We ran r2SCANh on CdSb2 (I4122) and found that its formation energy is -0.1 eV per atom.

When PtO (platinum(II) oxide) (P4_2/mmc, tetragonal) is calculated with r2SCAN meta-GGA, the formation energy is -0.4 eV per atom. Measurements on it find a formation enthalpy of -71.2 kJ/mol (298 K).

When NbTc2Ge (Fm-3m, cubic) is calculated with r2SCAN meta-GGA, the formation energy is -0.3 eV per atom.

We ran r2SCAN meta-GGA on PdS (P42/mmc) and found that its formation energy is -0.5 eV per atom. Measurements on PdS (tetragonal, P42/m) find a formation enthalpy of -77 kJ/mol.

We ran r2SCAN+U on CaCo5O10 (P1) and found that its formation energy is -1.3 eV per atom.

When Cu2ZnSiTeS3 (Cm, monoclinic) is calculated with r2SCAN meta-GGA, the formation energy is -0.5 eV per atom.

When Nd2Sn2O7 (neodymium stannate) (Fd-3m, cubic) is calculated with r2SCAN meta-GGA, the formation energy is -2.8 eV per atom. Experiment gives Nd2Sn2O7 (Fd-3m) a formation enthalpy of -3061 kJ/mol (drop solution calorimetry with the oxides' enthalpies).

When KSr2Bi (Cmcm) is calculated with r2SCAN+rVV10, the formation energy is -0.6 eV per atom.

We ran r2SCAN+rVV10 on CdAsP (I2_12_12_1, orthorhombic) and found that its formation energy is -0.1 eV per atom.

We ran HSE06 hybrid DFT on CsKHg2Cd4Te7 (Cmm2, orthorhombic) and found that its formation energy is -0.6 eV per atom.

We ran r2SCANh on ZnI3 (C2, monoclinic) and found that its formation energy is -0.6 eV per atom.

We ran DFT (PBEsol) on monoclinic CoGe (C2/m) and found that its formation energy is -0.3 eV per atom.

We ran r2SCANh on Pb4Lu2O7 (Iba2, orthorhombic) and found that its formation energy is -2.2 eV per atom.

We ran r2SCAN+rVV10 on CsPbSb (P6_3mc, hexagonal) and found that its formation energy is -0.4 eV per atom.

We ran r2SCAN+rVV10 on TiTe (titanium monotelluride) (P6_3/mmc, hexagonal) and found that its formation energy is -0.8 eV per atom.

We ran HSE06 hybrid DFT on CuNbMo2Se6 (Cmc2_1, orthorhombic) and found that its formation energy is -0.8 eV per atom.